{"compound": "MnV4O8(AsO4)3", "space_group": "#81", "method": "r2SCAN+rVV10", "ρ [g/cm3]": 4.16, "ΔE vs. competing phases [meV/atom]": 53, "cohesive energy of the solid [eV atom⁻¹]": 5.10}
{"compound": "tetraindium tritelluride", "space_group": "#58", "method": "r2SCAN+rVV10", "G-modulus [GPa]": 18, "Young's modulus E [GPa]": 44}
{"compound": "pyrochlore samarium stannate", "method": "DFT-r2SCAN", "G-modulus [GPa]": 99, "Young's modulus E [GPa]": 251}
{"compound": "Na2PdSe2", "space_group": "Immm", "method": "DFT-r2SCAN", "r2SCAN-calculated ε_inf": 7.61}
{"compound": "sodium copper tantalum oxide (NaCu2Ta4O12)", "space_group": "#71", "method": "DFT-HSE06", "max. atomic moment [Bohr magnetons]": 0.75, "magnetization [T]": 0.05}
{"compound": "kesterite copper zinc germanium sulfide", "method": "r2SCANh", "E_f [eV atom⁻¹]": -0.61}
{"compound": "nickel bismuth sulfide (Ni26Bi15S16)", "space_group": "#6", "system": "(0 0 1)-oriented surface", "method": "DFT-r2SCAN", "remark": "on the Ni5S8 side of (001), nearest to Ni", "dissociative adsorption barrier of gas-phase H2 (r2SCAN) [eV]": 0.13, "r2SCAN saddle-point energy for H2 dissociation [eV]": 0.13}
{"compound": "ilmenite-type TiSnO3", "method": "G0W0@r2SCAN, before the exciton", "one-shot GW bandgap before subtracting the exciton binding energy [eV]": 2.51}
{"compound": "IrBe", "space_group": "Pm-3m", "method": "DFT-r2SCAN", "transport spin polarisation P_t (negative for minority spin) [%]": 0.00, "smallest principal value of the plasma frequency tensor [eV]": 10.07, "plasma frequency maximized over polarization directions [eV]": 10.07, "product of bulk resistivity and electron mean free path [10⁻¹⁶ Ω m²]": 4.8, "minimum ρλ over the transport axes [10⁻¹⁶ Ω m²]": 4.8, "ρλ along the worst axis [10⁻¹⁶ Ω m²]": 4.8}
{"compound": "Y4Si9", "space_group": "P1", "method": "r2SCAN+rVV10", "compression modulus [GPa]": 85}
{"compound": "trititanium pentoxide", "space_group": "#12", "system": "(1 0 -3)-oriented surface", "method": "DFT-r2SCAN", "surface energy γ [J m-2]": 0.98}
{"compound": "ordered LaGe0.5Si0.5", "space_group": "#11", "system": "(0 0 1)-oriented surface", "method": "RPBE", "ΔE_N (RPBE) [eV]": -0.80}
{"compound": "actinium copper arsenide (AcCuAs2)", "space_group": "#139", "method": "r2SCAN+rVV10", "magnetization M [μB per atom]": 0.00}
{"compound": "PtTeO3", "space_group": "#62", "method": "HSE06+D3", "calculated bandgap energy [eV]": 2.50}
{"compound": "strontium magnesium silicide (SrMgSi)", "space_group": "#62", "method": "DFT-HSE06", "calculated bandgap energy [eV]": 0.36}
{"compound": "aluminum titanium nitride (AlTi2N3)", "space_group": "#129", "method": "DFT-r2SCAN", "G-modulus [GPa]": 202, "Young's modulus E [GPa]": 490}
{"compound": "calcium gallium oxide (CaGa4O7)", "space_group": "#15", "method": "DFT-r2SCAN", "volume per atom [A^3/atom]": 13.5, "experimental value": "volume 13.36 Å³/atom (diffraction)"}
{"compound": "barium palladium selenide (Ba2PdSe3)", "space_group": "#71", "method": "DFT-HSE06", "calculated bandgap energy [eV]": 0.00}
{"compound": "MoO2", "space_group": "Pnma", "method": "DFT-r2SCAN", "max. atomic moment [Bohr magnetons]": 0.43, "magnetization [T]": 0.00, "FM stabilisation energy against the most favourable competing order [meV per magnetic atom]": -16}
{"compound": "Al3H4F5", "space_group": "C2/c", "system": "(010) surface", "method": "DFT-r2SCAN", "surface energy γ [J m-2]": 0.74}
{"compound": "Sc-Pd-Cu compound Sc2PdCu", "space_group": "#225", "method": "r2SCAN+rVV10", "magnetization M [μB per atom]": 0.00}
{"compound": "RhIrCu2", "space_group": "P4/nmm", "system": "(104) surface", "method": "DFT-r2SCAN", "work function Φ [eV]": 5.08}
{"compound": "MgScBO4", "space_group": "#62", "method": "a hybrid's calculation of manganese's light (HSE06 ΔSCF on r2SCAN+U's structure, scaled to measurement)", "remark": "relaxed in a mixed state, so perhaps too high", "Mn²⁺ emission energy [eV]": 1.39}
{"compound": "chalcopyrite GaAlAs2", "space_group": "I-42d", "system": "Si on As's site", "method": "a hydrogen-like model (on r2SCAN+rVV10's band mass)", "remark": "a hydrogen-like estimate", "ionisation energy of the Si acceptor (E_A − E_VBM) [eV]": 0.06, "ionization energy of the deepest defect level, measured from the nearer band edge [eV]": 0.06}